ThOsH6 (R-3m, #166) ((10-10) biaxial strain, ε = +2%) was studied in r2SCAN+rVV10, where its volume per atom equals 8.8 Å3/atom.
As measured, Nb3Mo (alloy, Im-3m) has a Debye temperature of 305 K (calorimetric, low-temperature specific heat). Within PET-OMAD-S (machine-learned potential), Nb3Mo (P4/mmm, #123) is found to have a Debye characteristic temperature from elastic data of 255.9 K.
Within r2SCAN+D3(BJ), α-oxygen (O) (3 GPa) is found to have a net spin moment of 1.00 μ_B/atom.
Within r2SCAN, Zr2GaSi2 (C2/c, #15) is found to have an intrinsic resistivity at 300 K of 40.4 μΩ-cm.
Bi6S2Se2Te5 (C2/m, #12) was studied in LDA, where its theoretical minimum direct band gap equals 0.517 eV.
Within HSE06, ordered Ga0.75Al0.25As (P3m1, #156) is found to have a softest optical mode frequency at q = 0 (negative if unstable) of 52.31 cm-1.
Pb4SSe2Te (R3m, #160) was studied in SevenNet-l3i5 (machine-learned potential), where its bulk modulus K equals 44 GPa.
Within LDA, AsFCl2 (Cm, #8) (6 GPa) is found to have a volume per atom of 18.0 Å3/atom.